First-principles data

At the DFT-PBE level, MgO (Fm-3m) ((111) biaxial strain, ε∥ = +4.5%, ε⊥ = 0) shows a lowest Γ-point phonon frequency excluding acoustic modes (imaginary reported as negative) of 282.5 cm⁻¹, a mean high-frequency relative permittivity of 3.377, a long-wavelength index of refraction (isotropic average) of 1.838 and a birefringence Δn (ne − no) of -0.019. Experimentally, unstrained MgO (Fm-3m) has an electronic permittivity of 3.01 (single crystal, two-oscillator Lorentz fit, IR reflectance dispersion analysis) and a refractive index of 1.736 (visible spectrum).
At the DFT (LDA) level, Mo₄Ta (R-3m) shows a density of electronic states g(E) within roughly 0.2 eV on either side of the Fermi level of 0.832 states/eV per atom.
At the PBE+D3(BJ) level, In3GaTe2Se2 (Cm) (-0.5% uniaxial strain along [100]) shows a first-shell Te bond distance (max.) of 2.838 Å and a mean strain normal to the load axis of 0.090 %.
According to MS2, In₃PSb₂ (Imm2) (under uniaxial strain of +0.75% in the [100] direction) (remark: doubtful: so small a gap may close between the k-points) has a calculated band-gap energy of 0.06 eV.
According to MACE-MPA-0 (machine-learned potential), InGa4Sb5 (R3m) has an average volume per atom of 31.1 A^3/atom.
At the DFT-PBEsol level, dolomite-type B₂CaO₆Sn shows a conduction-band effective mass of 0.69 m₀.
At the MACE-MPA-0 (machine-learned potential) level, Pt2PdRuGe2Si2 (Pm) shows a bulk modulus B of 167 GPa.
At the DFT-PBEsol level, Ruddlesden–Popper La₂Na₂O₁₀Ti₃ (+1.5% equibiaxial strain in (001)) shows a unit-cell edge length a of 3.886 Å, a unit-cell edge length c of 28.09 Å, a mass per unit volume of 4.911 g/cc, a mean nearest-neighbour distance of 2.005 Å, a smallest first-neighbour distance of oxygen of 1.738 Å and a first-shell O bond distance (max.) of 1.982 Å. Experiment gives unstrained La2Na2O10Ti3 (I4/mmm) a = 3.836, c = 28.538 Å (powder XRD).
According to DFT-PBE, Co₃Pd (P-6m2) has a density of electronic states g(E) within roughly 0.2 eV on either side of the Fermi level of 0.973 states/eV per atom, a Fermi velocity averaged over the Fermi surface of 3.014 10⁵ m/s, a spin polarisation near the Fermi level of -67.87 % and a largest local spin magnetic moment μ_spin of 1.800 μ_B.
At the PET-OMat-S (machine-learned potential) level, CoPdSi₂ (P2₁) shows a modulus of rigidity (Hill average) of 53.19 GPa and a Young's modulus E in the Hill approximation of 145.4 GPa.
According to SevenNet-0 (machine-learned potential), HfN₃NbTa (Amm2) (remark: without LO-TO splitting) has a highest Γ-point phonon frequency of 562 cm⁻¹.
At the PET-OMAD-S+D3(BJ) (machine-learned potential) level, Cd₂Cl₃P₃Zr₂ (C2/m) (under uniaxial strain of +2% in the [001] direction) shows an E_strain of 2.356 meV per atom and a uniaxial stress σ (positive in tension) of 1.676 GPa.